Calculated properties

[hybrid DFT (HSE06)] Ba2LaBiO6 in C2/m: calculated lowest direct bandgap = 3.72 eV, calculated band gap including spin-orbit coupling = 3.46 eV, calculated min. direct gap (incl. SOC) = 3.76 eV; vs expt.: optical gap 1.77 eV (monoclinic double perovskite, powder, diffuse reflectance), band gap 1.6 eV (optical absorption)
[hybrid DFT (HSE06)] MoSiP3O11 in R-3c: calculated lowest direct bandgap = 4.38 eV
[hybrid DFT (HSE06)] Y2NiB4O10 in P21/c: calculated lowest direct bandgap = 5.68 eV
[hybrid DFT (HSE06)] C14H19NO5 in P1: calculated lowest direct bandgap = 4.62 eV, calculated band gap including spin-orbit coupling = 4.62 eV
[hybrid DFT (HSE06)] Zn2VO4 in C2/m: calculated lowest direct bandgap = 2.92 eV
[r2SCAN+rVV10] Cs2ZnBr4 (caesium tetrabromozincate) in P2_1/m: calculated lowest direct bandgap = 4.33 eV
[r2SCAN+rVV10] Li3VS4 in P-43m: calculated lowest direct bandgap = 2.42 eV
[hybrid DFT (HSE06)] Sr2HgO2Br2 in C2/m: calculated lowest direct bandgap = 4.92 eV, calculated band gap including spin-orbit coupling = 4.52 eV, calculated min. direct gap (incl. SOC) = 4.85 eV
[DFT (r2SCAN)] FeUSe3 in Cmcm: calculated lowest direct bandgap = 0.38 eV, calculated band gap including spin-orbit coupling = 0.37 eV
[hybrid DFT (HSE06)] Na2CeInS4 in P2/m: calculated lowest direct bandgap = 1.78 eV
[hybrid DFT (HSE06)] Mg2ZnSeS2 in Cmc21: calculated lowest direct bandgap = 3.81 eV, calculated band gap including spin-orbit coupling = 3.75 eV
[hybrid DFT (HSE06)] CdZnTe2 in Cm: calculated lowest direct bandgap = 1.84 eV, calculated band gap including spin-orbit coupling = 1.55 eV, calculated min. direct gap (incl. SOC) = 1.55 eV
[hybrid DFT (HSE06)] BaCu2S2 in Pnma: calculated lowest direct bandgap = 2.07 eV, calculated band gap including spin-orbit coupling = 2.07 eV; vs expt.: band gap 2.3 eV (α)
[r2SCAN+rVV10] C22H12N4 in P-1: calculated lowest direct bandgap = 0.59 eV
[hybrid DFT (HSE06)] Sr2ScO3I in P4/nmm: calculated lowest direct bandgap = 4.98 eV, calculated band gap including spin-orbit coupling = 4.63 eV, calculated min. direct gap (incl. SOC) = 4.63 eV
[hybrid DFT (HSE06)] K3WO3F3 in R3: calculated lowest direct bandgap = 6.21 eV, calculated band gap including spin-orbit coupling = 6.13 eV, calculated min. direct gap (incl. SOC) = 6.13 eV; vs expt.: K3WO3F3 (monoclinic, Cm): band gap 4.3 eV (298 K); K3WO3F3 (phase not stated): band gap 4.3 eV (single crystal, inter-band transition energy)